Simulation summary

LDA run on phenacite-type Ge3N4, (0001) facet, 6.2 Å thick layer finished: computed band gap = 1.20 eV
GGA-PBE run on BaSrAlNbO6 in I4/mmm finished: computed band gap = 0.45 eV
PBEsol0 run on Y2ScGaAl2N6 in C2 finished: computed band gap = 2.86 eV
PBE0@PBE run on β-Y2Si2O7 in C2/m, (110) facet, 5.4 Å thick layer finished: computed band gap = 6.13 eV
HSE06@PBE run on rutile GeO2 in P42/mnm, (110) surface, 15.7 Å film finished: computed band gap = 3.15 eV [experiment: bulk GeO2 (rutile, P42/mnm): band gap 4.68 eV]
LDA run on ScAlIn2O6 in Cm finished: computed band gap = 2.23 eV
LDA run on hafnium zirconium oxide HfZrO4 in P2_1/c, (001) facet, 8.1 Å thick layer finished: computed band gap = 3.20 eV
GGA-PBEsol run on LaAgO2 in R-3m finished: computed band gap = 2.95 eV
HSE06 run on cadmium manganese telluride CdMnTe2 in P3m1, (11-20) facet, 4.5 Å thick layer (remark: not the ground state) finished: computed band gap = 2.54 eV [experiment: bulk CdMnTe2 (alloy, F-43m): band gap 2.2 eV (293 K, optical absorption edge)]
HSE06@PBE run on aluminum indium gallium nitride Al3InGa2N6 in P1 finished: computed band gap = 3.44 eV
GGA-PBE run on hafnium zirconium niobium nitride HfZrNbN3 in Imm2 finished: computed band gap = 0.00 eV
GGA-PBEsol run on BaAl4 in I4/mmm, (100) surface, 9.0 Å film finished: computed band gap = 0.00 eV